{"formula": "ScAsRu2O6", "sg": "#12", "xc": "r2SCAN", "mean density of states in a window of roughly ±0.2 eV centred on E_F [states/eV per atom]": 0.606}
{"formula": "beta-AgGaO2", "xc": "PBEsol", "R at 589 nm [%]": 15.64, "589 nm refractive index": 2.224, "extinction coefficient κ (λ = 589 nm)": 0.388, "193 nm refractive index": 1.909, "extinction coefficient κ (λ = 193 nm)": 0.731}
{"formula": "TiFeIr6", "sg": "#187", "xc": "r2SCAN", "remark": "not the ground state", "mean density of states in a window of roughly ±0.2 eV centred on E_F [states/eV per atom]": 0.746, "spin polarisation near the Fermi level [%]": 35.44, "Voigt–Reuss–Hill shear modulus [GPa]": 154.1, "Hill Young's modulus E_H [GPa]": 396.2, "stiffness matrix element C11 [GPa]": 544.9, "stiffness matrix element C12 [GPa]": 189.9}
{"formula": "Pb3STeSe", "sg": "C2/m", "case": "+1.2% biaxial strain in the (100) plane", "xc": "MACE-MPA-0 (machine-learned potential)", "mean atomic volume [Å3/atom]": 31.3}
{"formula": "B6P3AsSb2", "sg": "#156", "xc": "evGW@r2SCAN", "calculated bandgap energy [eV]": 0.87}
{"formula": "Cu2BrI", "case": "sheet", "xc": "PBEsol+D3(BJ)+U", "remark": "doubtful", "EA [eV]": 3.10}
{"formula": "Co5Ir", "sg": "#123", "xc": "HLE17", "mean density of states in a window of roughly ±0.2 eV centred on E_F [states/eV per atom]": 0.847, "spin polarisation near the Fermi level [%]": -64.52, "largest local spin magnetic moment μ_spin [μ_B]": 1.859}
{"formula": "Ga2SeS", "sg": "R3m", "xc": "r2SCAN+D3(BJ)", "electron effective mass m* [m₀]": 0.40}
{"formula": "Hf4SnS7Se3", "sg": "#156", "xc": "PET-OMat-S+D3(BJ) (machine-learned potential)", "mean atomic volume [Å3/atom]": 22.6}
{"formula": "TaNbSe", "sg": "#99", "xc": "r2SCAN+D3(BJ)", "mean density of states in a window of roughly ±0.2 eV centred on E_F [states/eV per atom]": 0.563}
{"formula": "ScMn2", "sg": "Fd-3m", "case": "on the lattice of ScOs2", "xc": "vdW-DF-cx", "total magnetic moment per atom [μB/atom]": 0.35}
{"formula": "La2YBiO4Te2", "sg": "#38", "case": "-3% strain applied along the [010] axis", "xc": "MACE-MPA-0 (machine-learned potential)", "mean atomic volume [Å3/atom]": 21.0}
{"formula": "Ca2Pd6Ga", "sg": "#12", "case": "+2% strain applied along the [100] axis", "xc": "PET-OMAD-S (machine-learned potential)", "mean atomic volume [Å3/atom]": 17.7}
{"formula": "Sc2AuIn", "sg": "#123", "xc": "r2SCAN", "mean atomic volume [Å3/atom]": 21.0}
{"formula": "Nb2IrGa3", "sg": "#166", "xc": "PET-OMat-S (machine-learned potential)", "wavenumber of the lowest-lying optical phonon at the Brillouin zone centre (negative if imaginary) [1/cm]": 55.25}
{"formula": "KBaHgSb", "sg": "#215", "xc": "PBEsol+D3", "calculated E_g (direct) [eV]": 1.001}
{"formula": "MnFe2Ni5", "sg": "Cmmm", "xc": "MACE-MPA-0 (machine-learned potential)", "remark": "without LO-TO splitting", "highest-frequency Γ mode without LO–TO splitting [1/cm]": 280}
{"formula": "Si", "sg": "#12", "case": "(010)-plane biaxial strain: +1.2%", "expt.": "unstrained Si (diamond cubic, Fd-3m): highest zone-centre phonon = 520 cm⁻¹ (single crystal, micro-Raman)", "xc": "LDA", "remark": "without LO-TO splitting", "highest-frequency Γ mode without LO–TO splitting [1/cm]": 531}
{"formula": "Ba3CaRu2Se9", "sg": "#164", "xc": "LDA", "mean atomic volume [Å3/atom]": 25.8}
{"formula": "Mg2Mn2S3Te", "sg": "#8", "case": "↑↑ spin arrangement", "xc": "LDA", "mean atomic volume [Å3/atom]": 23.6}
{"formula": "TiMnO3", "sg": "#161", "expt.": "ordered moment = 3.9 μB (for Mn, 2 K, neutron diffraction)", "xc": "r2SCAN", "largest local spin magnetic moment μ_spin [μ_B]": 4.431}
{"formula": "C10H18Br2N4S2Sn", "sg": "P-1", "xc": "HSE06+D3(BJ)", "calculated E_g (direct) [eV]": 4.567}
{"formula": "NdNi2C2", "sg": "#70", "xc": "PBE", "a [Å]": 5.878, "length of lattice vector b [Å]": 8.973, "unit-cell edge length c [Å]": 9.148}
{"formula": "BeHgZn2S4", "sg": "R3m", "xc": "WC", "calculated bandgap energy [eV]": 0.95}
{"formula": "LaCdGeI", "sg": "#166", "xc": "rev-vdW-DF2", "enthalpy of formation [eV/atom]": -0.99}
{"formula": "Lu3Sb2Te", "sg": "P63/mmc", "xc": "r2SCAN", "enthalpy of formation [eV/atom]": -1.30}
{"formula": "InGa3Al3Sb7", "sg": "#160", "xc": "PBEsol", "enthalpy of formation [eV/atom]": -0.10}
{"formula": "Nb4W2Mo3", "sg": "#164", "xc": "SCAN+rVV10", "calculated bandgap energy [eV]": 0.00}
{"formula": "InPbS3", "sg": "#12", "xc": "r2SCAN+D3(BJ)", "enthalpy of formation [eV/atom]": -0.36}
{"formula": "In4AlPSb4", "sg": "#160", "xc": "PET-OMAD-S (machine-learned potential)", "Voigt–Reuss–Hill shear modulus [GPa]": 21.50, "Hill Young's modulus E_H [GPa]": 55.92, "stiffness matrix element C11 [GPa]": 78.66, "stiffness matrix element C12 [GPa]": 30.85, "stiffness matrix element C13 [GPa]": 28.87, "stiffness matrix element C33 [GPa]": 86.34}
{"formula": "HfIrSn", "sg": "#216", "xc": "LDA", "mean density of states in a window of roughly ±0.2 eV centred on E_F [states/eV per atom]": 1.359, "average Fermi velocity [10⁵ m/s]": 2.550}
{"formula": "Ta2Nb2C5", "sg": "Cm", "xc": "PBEsol", "mean density of states in a window of roughly ±0.2 eV centred on E_F [states/eV per atom]": 0.410}